Simulation summary

compound & space group & system & experiment & method & remark & result \\
\hline
(10$\bar{1}$0)-oriented wurtzite AlN surface & - & 13.5 Å thick & AlN (P63mc): electron affinity = 1.9 eV & GGA-PBE & - & E$_{vac}$ − E$_{CBM}$ 2.92 eV \\
(001)-oriented tetragonal ScAlN$_2$ surface & I4$_1$/amd & 6.3 Å thick & - & GGA-PBEsol & - & surface energy per unit area 1.53 J/m² \\
trigonal Te & P3121 & (0001) surface, 9.9 Å film & Te (P3121): work function = 4.95 eV & HSE06+D3(BJ) & - & workfunction 4.46 eV \\
1T-TiSe$_2$ & - & two-dimensional (2D) nanosheet, 1-layer-thick film & - & r²SCAN & - & electronic DOS in a window of about ±0.2 eV centered on the Fermi energy 0.249 states/eV per atom \\
(0001)-oriented hexagonal La$_2$O$_3$ surface & P$\bar{3}$m1 & 18.6 Å thick & bulk La2O3 (P-3m1): band gap = 6.0 eV & PBEsol0 & - & calculated energy band gap 6.08 eV \\
In2Al2S5O & C2 & - & - & MACE-MPA-0 (machine-learned potential) & - & largest normal-mode wavenumber at the simulation cell's Brillouin-zone center 383.9 cm-1; enthalpy of mixing ΔH$_{mix}$ from the R32 end members InAlO$_3$ and InAlS$_3$ 82.38 meV/atom \\
alpha-Li$_2$O & - & - & electronic permittivity = 2.68 (infrared reflectivity), refractive index = 1.64 (at 590 nm) & GGA-PBE & - & average high-frequency dielectric constant 2.924; directionally averaged long-wavelength refractive index 1.710; optical birefringence (extraordinary minus ordinary) 0.000 \\
(11$\bar{2}$0)-oriented rhombohedral PbSnSTe surface & R3m & 6.5 Å thick & - & GGA-PBEsol & - & E$_{vac}$ − E$_{CBM}$ 4.07 eV \\
GaAlN$_2$ & - & (11$\bar{2}$0) thin film, roughly 8 angstroms thick & - & GGA-PBEsol & - & E$_{vac}$ − E$_{CBM}$ 3.61 eV \\
YAgPb & P-62m & - & - & PET-OMat-S (machine-learned potential) & - & atomic volume 25.0 A^3/atom \\
(11$\bar{2}$0)-oriented rhombohedral Si$_2$CGe surface & R3m & 8.8 Å thick & - & PW91 & - & calculated energy band gap 0.00 eV \\
triclinic NaLiCu$_2$O$_4$ & P$\bar{1}$ & - & - & GW (G0W0@PBE) & - & calculated energy band gap 1.86 eV \\
(010)-oriented monoclinic Ga$_3$AlAs$_3$Sb surface & Cm & 10.2 Å thick & - & GGA-PBEsol & - & E$_{vac}$ − E$_{CBM}$ 4.34 eV \\
(111)-oriented fluorite-type CoSi$_2$ surface & - & 9.3 Å thick & - & GGA-PBE & - & surface energy per unit area 1.49 J/m² \\
zinc-blende GaP & F$\bar{4}$3m & neutral Ga-site vacancy (V$_{\mathrm{Ga}}$), 32-atom supercell & - & PBE+D3 & doubtful: the moment doesn't fit the electron count, so bands are partly filled on this k-mesh & total spin moment m$_s$ of the cell 1.888 μ_B; maximum atom-resolved spin moment 0.335 μ_B \\
rhombohedral InSe & R3m & two-dimensional (2D) nanosheet, 2L & bulk InSe (rhombohedral, R3m): smallest direct gap = 1.35 eV & HSE06@PBE & - & calculated E$_g$^dir 1.740 eV \\
W3MoSe4Te4 & P3m1 & Br substituting for Se (site 3 of 4), 1 in 12 & - & MACE-MPA-0+D3(BJ) (machine-learned potential) & - & substitution energy 0.62 eV \\
ilmenite-type LiAsO3 & R-3 & neutral Li vacancy, 40-atom cell, from the pure elements & - & PET-OMat-S (machine-learned potential) & - & defect formation enthalpy ΔH$_f$ 5.11 eV \\
(001)-oriented orthorhombic Sr$_2$CuO$_3$ surface & Immm & 18.8 Å thick & - & PBEsol+D3(BJ) & doubtful: it includes the strain energy of another functional's geometry & surface energy per unit area 1.07 J/m² \\
(111)-oriented body-centered cubic Ta surface & - & 5.7 Å thick & - & GGA-PBE & - & electronic DOS in a window of about ±0.2 eV centered on the Fermi energy 1.123 states/eV per atom \\
Bi2Sb2Se3Te3 & Cm & sheet, 1 layer & - & vdW-DF-C09 & doubtful: it includes the strain energy of another functional's geometry & enthalpy of formation -0.16 eV per atom \\
trigonal CsTlTiF$_6$ & P3m1 & - & - & WC & doubtful: it includes the strain energy of another functional's geometry & enthalpy of mixing ΔH$_{mix}$ from the P$\bar{3}$m1 end members Tl$_2$TiF$_6$ and Cs$_2$TiF$_6$ 3.323 meV/atom \\
orthorhombic CoNiB & Ima2 & - & - & MACE-MPA-0 (machine-learned potential) & - & atomic volume 8.7 A^3/atom \\
(11$\bar{2}$0)-oriented wurtzite CdTe surface & P6$_3$mc & 13.8 Å thick & - & GGA-PBEsol & - & average nearest-neighbor distance 2.780 Å; slab thickness between the outermost nuclei 11.89 Å; shortest interatomic distance 2.747 Å \\